Calculated properties

Calculations on ZnNiO2 (Pmmm) with DFT-PBEsol yield a volume of 9.2 Å³ per atom.

Calculations on Cu2In (Cmcm) (biaxially strained by +0.5% in the (001) plane) with DFT-HSE06 yield a theoretical energy band gap of 0.00 eV.

With DFT-r2SCAN, we obtain for CaMgS2O8 (R-3) an electron effective mass of 1.73 m0.

Calculations on rhombohedral InSe (+3% [1-100] uniaxial strain, lateral dimensions fixed) with PBEsol+D3 (remark: doubtful: the gap is so narrow that the bands may be crossed or inverted) yield a theoretical energy band gap of 0.10 eV. Experiment gives unstrained InSe (layered bulk crystal, polytype not specified, R3m) a band gap of 1.35 eV (optical transmission).